DFT-PBEsol predicts that LuSi$_2$NbO$_8$ in I$\bar{4}$m2, tetragonal has an a-axis lattice constant of 6.592 angstrom, a c-axis lattice parameter of 5.926 angstrom, a D$_{calc}$ of 5.829 g/cm^3, a nearest-neighbor distance averaged over all atoms of 1.714 angstrom, a distance from oxygen to the closest atom in its first coordination shell of 1.628 angstrom and a distance from oxygen to the furthest atom in its first coordination sphere of 1.640 angstrom.

DFT-PBE predicts that Ti$_2$NbN$_3$ in Immm, orthorhombic (-1.5% uniaxial strain along [100]) has an a-axis lattice constant of 2.995 angstrom, a length of lattice vector b of 4.318 angstrom, a c-axis lattice parameter of 9.227 angstrom, a D$_{calc}$ of 6.420 g/cm^3, a nearest-neighbor distance averaged over all atoms of 2.121 angstrom and a distance from titanium to the closest atom in its first coordination shell of 2.109 angstrom.

rev-vdW-DF2 predicts that Cu$_2$ZnSnO$_4$ in P4mm, tetragonal has a DOS within ~0.2 eV of E$_F$ of 0.303 states/eV per atom.

r2SCAN+D3(BJ) gives TiZrTe4 in P2/m (at 4 GPa) a DOS within ~0.2 eV of E$_F$ of 0.312 states/eV per atom.

DFT-PBE predicts that InGa$_3$Al$_2$P$_6$ in Cm, monoclinic has a formation energy per atom of -0.44 eV per atom.

DFT-PBE gives CrMoC$_2$ in R$\bar{3}$m, rhombohedral (+2% biaxial strain in the (0001) plane) a volume of 9.8 Å³/atom.

DFT (LDA) predicts that AuZr$_2$ in I4/mmm, tetragonal (on the lattice of CuZr2) has an average Fermi velocity of 4.598 10⁵ m/s.

PET-OMat-S (machine-learned potential) gives Al$_4$Sb$_3$N in P$\bar{4}$3m, cubic a volume of 23.5 Å³/atom.

DFT-PBE predicts that InAl$_4$P$_5$ in R3m, rhombohedral (-2% uniaxial strain along [0001]) has a lowest zone-center optical phonon frequency (negative if imaginary) of 52.54 1/cm.

DFT-PBE predicts that PbSiO$_4$ in I$\bar{4}$m2, tetragonal (remark: doubtful: the gap is so narrow that the bands may be crossed or inverted) has a calculated minimum direct band gap of 0.809 eV.

PET-MAD-S 1.6 (machine-learned potential) predicts that In$_4$GaAlSb$_6$ in Cm, monoclinic has a formation energy per atom of -0.23 eV per atom.

DFT-PBEsol gives vacancy-ordered double perovskite Cs$_2$TeCl$_6$ (-0.5% uniaxial strain along [110]) (remark: without LO-TO splitting) a highest phonon wavenumber at q = 0 (without LO–TO splitting) of 278 1/cm. Measurements on unstrained Cs2TeCl6 (Fm-3m) find a highest zone-centre phonon of 289 cm⁻¹ (single crystal, Raman).